Simulation summary

At the DFT-HSE06 level, a freestanding sheet of LaNdTe$_{6}$ shows a theoretical bandgap of 0.00 eV.

At the r2SCAN+D4 level, BiBaO$_{2}$Cl (space group Cmcm, no. 63) ((001) in-plane biaxial strain of +2%) shows a theoretical bandgap of 3.72 eV. Measurements on unstrained BiBaO2Cl (Cmcm) find a band gap of 3.71 eV (powder, UV-vis diffuse reflectance).

According to DFT-PBEsol, HfTiGe2Si2 (space group F222) has a theoretical bandgap of 0.00 eV.

At the HSEsol level, Cr$_{4}$OSe$_{3}$Cl$_{4}$ (space group Pmm2, no. 25) shows a theoretical bandgap of 0.00 eV.

According to DFT-HSE06, a freestanding sheet of GaInSSe (in-plane ε$_{xx}$ = ε$_{yy}$ = +3%) has a theoretical bandgap of 2.27 eV.

According to GW (G0W0 from LDA), zinc-blende BaS has a theoretical bandgap of 4.03 eV. When BaS (rock salt, Fm-3m) is measured, the band gap is 3.8 eV.

At the PBE0@PBE level, a freestanding sheet of InTe shows a theoretical bandgap of 2.95 eV.

According to HSE06@PBE, rhombohedral NbLiO$_{3}$ (space group R3c, no. 161) (+6.75% [1$\bar{1}$00]/[0001] shear strain) has a theoretical bandgap of 5.33 eV. Measurements on unstrained NbLiO3 (R3c) find a band gap of 4.19 eV (ultraviolet reflectivity).

At the DFT-PBE level, Ni$_{3}$Co$_{2}$Si$_{10}$ (space group I4/mmm, no. 139) ((001) plane strained biaxially by -2.25%, remaining dimensions unchanged) shows a theoretical bandgap of 0.00 eV.

At the DFT-PBEsol level, Ta$_{2}$SnMnO$_{8}$ (space group C2/m, no. 12) (antiferromagnetic order between adjacent (001) planes) shows a theoretical bandgap of 0.93 eV.

At the DFT-r2SCAN level, BiZrBaNaO$_{6}$ (space group F$\bar{4}$3m, no. 216) (fixed NaBaZrNbO$_{6}$ cell) shows a theoretical bandgap of 2.87 eV.

According to GW (G0W0 from PBE), HfGe$_{2}$TiO$_{8}$ (space group C2/m, no. 12) ((010) in-plane biaxial strain of +1%) has a theoretical bandgap of 3.11 eV.